First-principles data

Hole carriers in trigonal YBiTeO6 (P-31c, trigonal) was studied in HSE06+SOC, where its highest power factor normalised by the relaxation time at 600 K with a Seebeck coefficient of magnitude no less than 100 microvolts per K equals 16 ×10¹⁰ W/(m K² s).
orthorhombic BiMnCr2O8 (Cmmm, orthorhombic) was studied in HSE06, where its max abs(m) in Mn atomic spheres equals 2.64 μ_B, its max abs(m) in Cr atomic spheres equals 2.33 μ_B and its max abs(m) in O atomic spheres equals 0.36 μ_B.
Al on the Mg site (Al_{Mg}) in trigonal Mg2SiO4 (P-3m1, trigonal) (defect at 3f (0.5, 0, 0.5), synthesis conditions under which it forms most readily) was studied in r2SCAN with HSE06 band edges (remark: further charges may be stable), where its formation energy at the VBM for charge state +1 equals -3.60 eV.
orthorhombic Sr2PtCuGa4 (Amm2, orthorhombic) was studied in r²SCAN, where its platinum electric field gradient (V_zz) equals 14.2 ×10²¹ V/m² and its (V_xx − V_yy)/V_zz at the Pt site equals 0.55.
triclinic C28H40O2 (P-1, triclinic) was studied in r2SCAN+rVV10 shifted to the HSE06 gap, where its refractive index n (λ = 589 nm) equals 3.37.
Ti2W2Mn (I4/mmm) was studied in r2SCAN+SOC, where its magnetocrystalline anisotropy K equals 1.09 MJ/m³.
Within r2SCAN+rVV10, orthorhombic La4SbAs2 (Cmcm, orthorhombic) is found to have a La–As nearest-neighbor distance of 2.95 Å and a La–Sb nearest-neighbor distance of 3.21 Å.
Ti on the Mg site (Ti_{Mg}) in geikielite (MgTiO3) was studied in r2SCAN with HSE06 band edges (remark: further charges may be stable), where its (0/-1) charge transition level below the CBM equals 0.65 eV.
Within r2SCAN+rVV10 with HSE06 band edges, the rhombohedral InGaZnO4(11-20)/tetragonal Pb2ZrTiO6(110) [perovskite (100)] interface (remark: this method missed its lab check) is found to have a conduction band offset E_c(film) − E_c(substrate) of -0.83 eV.
Within r2SCAN+SOC, ZnCrTeO6 (P-31c) is found to have a Cr orbital moment for magnetization along [043] of -0.031 μ_B.
tetragonal Zn2SiO4 (I-42m, tetragonal) was studied in r²SCAN, where its Kurtz–Perry effective second-harmonic generation coefficient d_KP equals 0.05 pm/V, its largest second-harmonic generation d coefficient for all-parallel polarisations equals 0.07 pm/V and its nonlinear optical Miller delta δ_M equals 0.006 pm/V.
The Sc self-interstitial (Sc_{i}) in cubic Sc2GeSe4 (Fd-3m, cubic) was studied in HSE06, where its (+3/+2) charge transition level above the VBM equals 0.33 eV and its (+3/+2) charge transition level below the CBM equals 0.92 eV.
tetragonal Ti3MnRu2 (P4/mmm, tetragonal) was studied in r2SCAN+SOC, where its magnetocrystalline anisotropy K equals -0.24 MJ/m³ and its MAE equals -0.13 meV per magnetic atom.
Gd on Si's site in diamond cubic Si (Fd-3m) was studied in HSE06 (remark: 4f levels left out), where its (+1/0) charge transition level above the VBM equals 0.42 eV, its (+1/0) charge transition level below the CBM equals 0.73 eV, its (0/-1) charge transition level above the VBM equals 0.58 eV and its (0/-1) charge transition level below the CBM equals 0.57 eV.
monoclinic Ba2RhIrGa6 (C2/m, monoclinic) was studied in r²SCAN, where its iridium electric field gradient (V_zz) equals -9.94 ×10²¹ V/m², its (V_xx − V_yy)/V_zz at the Ir site equals 0.69, its magnitude of the Ir quadrupole coupling constant equals 196 MHz and its highest NQR transition frequency for Ir equals 106 MHz.
tetragonal Mg5IrAg4 (P4/mmm, tetragonal) was studied in r²SCAN, where its iridium electric field gradient (V_zz) equals 8.76 ×10²¹ V/m², its (V_xx − V_yy)/V_zz at the Ir site equals 0.00, its magnitude of the Ir quadrupole coupling constant equals 173 MHz and its highest NQR transition frequency for Ir equals 86.4 MHz.
Within r2SCAN+SOC, tetragonal Nb2FePt9 (P4/mmm, tetragonal) is found to have a magnetocrystalline anisotropy K of 0.24 MJ/m³ and a MAE of 0.28 meV per magnetic atom.
Within r²SCAN, tetragonal RhIrCu (P4/nmm, tetragonal) is found to have an iridium electric field gradient (V_zz) of -1.11 ×10²¹ V/m², a (V_xx − V_yy)/V_zz at the Ir site of 0.00, a magnitude of the Ir quadrupole coupling constant of 21.9 MHz and a highest NQR transition frequency for Ir of 11.0 MHz.
Within r²SCAN, RuOF3 (P212121) is found to have a single-axis rms displacement u_rms (Ru, 0 K) of 0.032 Å, a single-axis rms displacement u_rms (O, 0 K) of 0.057 Å and a single-axis rms displacement u_rms (F, 0 K) of 0.062 Å.
Within r²SCAN, the 197Au Mössbauer spectrum of Cu2AuAl2 (C2/m) is found to have a quadrupole splitting ΔE_Q of Au of -1.45 mm/s, a gold electric field gradient (V_zz) of -12.3 ×10²¹ V/m² and a (V_xx − V_yy)/V_zz at the Au site of 0.82.
Within r²SCAN, Sr2InGa (P21/m) is found to have a magnitude of the Ga quadrupole coupling constant of 29.2 MHz and a highest NQR transition frequency for Ga of 14.7 MHz.
H at an interstitial site (H_{i}) in chalcopyrite ZnSnSb2 was studied in DD-RSH-CAM, where its (+1/-1) charge transition level above the VBM equals 0.38 eV and its (+1/-1) charge transition level below the CBM equals 0.27 eV.
In the lab, Ag2MoO4 (Fd-3m) shows an optical gap of 3.38 eV (the highest of five samples, the lowest being 3.30 eV, at an unstated temperature, by diffuse reflectance, on a powder). Within G0W0@HSE06, cubic Ag2MoO4 (Fd-3m, cubic) (r²SCAN-relaxed geometry) is found to have a theoretical lowest direct bandgap of 4.46 eV.
Within DD-RSH-CAM, a missing O atom (v_{O}) in tetragonal Ba2CaWO6 (I4/m, tetragonal) (Wyckoff 4e, x = 0, y = 0, z = 0.27) (remark: further charges may be stable) is found to have a (+1/0) charge transition level below the CBM of 0.90 eV.
Within r²SCAN, monoclinic Ta2Rh2Pt (C2/m, monoclinic) is found to have a platinum electric field gradient (V_zz) of -7.63 ×10²¹ V/m² and a (V_xx − V_yy)/V_zz at the Pt site of 0.28.
tetragonal VMnRh6 (P4/mmm, tetragonal) was studied in r2SCAN+SOC, where its Mn orbital moment for magnetization along the c axis equals 0.017 μ_B and its local orbital moment on Mn for spin quantisation along the a axis equals 0.020 μ_B.
Within r2SCAN+U, trigonal RbFe(SO4)2 (P-3, trigonal) (calculated at 300 K) is found to have a median τ of heat-carrying phonons along the direction of lowest κ of 5.0 ps.
the tetragonal BiOI(001)/hexagonal MoSe2(0001) interface was studied in r2SCAN+rVV10 with HSE06 band edges (remark: this method missed its lab check), where its conduction band offset E_c(film) − E_c(substrate) equals -0.99 eV.
Nb on the Ti site (Nb_{Ti}) in monoclinic HfTiO4 (P2/c, monoclinic) (defect formation energy minimized over growth conditions) was studied in r2SCAN with HSE06 band edges (remark: further charges may be stable), where its defect formation energy E^f for a mid-gap Fermi level equals -0.87 eV.
Within r2SCAN+rVV10, orthorhombic Na2ZnSn2S6 (Fdd2, orthorhombic) is found to have a single-axis rms displacement u_rms (Na, 0 K) of 0.086 Å, a single-axis rms displacement u_rms (Zn, 0 K) of 0.051 Å, a single-axis rms displacement u_rms (Sn, 0 K) of 0.042 Å and a single-axis rms displacement u_rms (S, 0 K) of 0.058 Å.
Within r2SCAN+SOC, hole carriers in Ti3AlC2 MAX phase (remark: The undoped crystal's own electrons and holes change the coefficient by 10 μV/K or more up to 10²¹ per cm³ at 300 K, up to 10²¹ at 600 K and up to 10²¹ at 900 K, and the second set's often at heavier doping and lower temperature too. Those values hang on the overlap, and on giving electrons and holes the same relaxation time. r2SCAN can close a real gap. HSE06 gives these bands no gap) is found to have a maximum power factor per unit relaxation time (PF/τ) at 300 K of 4.1 ×10¹⁰ W/(m K² s), a maximum power factor per unit relaxation time (PF/τ) at 600 K of 10 ×10¹⁰ W/(m K² s) and a maximum power factor per unit relaxation time (PF/τ) at 900 K of 14 ×10¹⁰ W/(m K² s).
Within r2SCAN+rVV10, the tetragonal TiGa3(001)/tetragonal TaP(001) interface (remark: the work of separation and contact potential missed their lab checks) is found to have an ideal work of separation of 2.63 J/m2 and a ΔΦ (film relative to the substrate) of -0.04 eV.